DFT results

At the PET-OMat-S+D3(BJ) (machine-learned potential) level, Ga2AgLiS4 (space group I-42m) ((001) in-plane biaxial strain of +1.2%) shows a volume of 20.4 Å³ per atom. According to r2SCAN+rVV10, MgBe3O4 (space group I-42m) has a volume of 7.9 Å³ per atom. At the SevenNet-l3i5 (machine-learned potential) level, In6Ag4Rb (space group P-6m2) shows a volume of 25.4 Å³ per atom. At the PET-OMat-S (machine-learned potential) level, CdZnO2 (space group P4/mmm) (external pressure of 12 GPa) shows a volume of 11.3 Å³ per atom. At the PET-MAD-S 1.6 (machine-learned potential) level, InAl3C3 (space group P-6m2) shows a volume of 13.7 Å³ per atom. According to DFT (LDA), KCsClI (space group R3m) has a volume of 38.4 Å³ per atom. At the rVV10 level, ReSnS4 (space group P-6m2) (external pressure of 1 GPa) shows a volume of 20.4 Å³ per atom. According to DFT-PBE, Li3SeS2 (space group P4/mmm) has a volume of 15.9 Å³ per atom. According to DFT-PBEsol, In4P3As (space group R3m) has a volume of 26.1 Å³ per atom. At the SevenNet-l3i5 (machine-learned potential) level, CdPbSeTe (space group Amm2) shows a volume of 30.8 Å³ per atom. At the vdW-DF-cx level, SnB2CGe (space group Ima2) (at 9 GPa) shows a volume of 13.2 Å³ per atom. At the WC level, ZnMgO2 (space group Cm) (56% unlike-species pairs, Cm ordering) shows a volume of 12.0 Å³ per atom. At the PET-MAD-S 1.6 (machine-learned potential) level, GaZn4MgOs2 (space group R-3m) shows a volume of 14.2 Å³ per atom. According to r2SCAN+D3(BJ), AlAu (space group Cmmm) has a volume of 16.4 Å³ per atom. According to DFT (LDA), GeS (germanium monosulfide) (space group Cmcm) has a volume of 18.5 Å³ per atom. When GeS (Pnma) is measured, the volume is 20.48 Å³/atom (diffraction). At the PET-OMAD-S (machine-learned potential) level, Al2PtTa (space group I4/mmm) shows a volume of 15.7 Å³ per atom.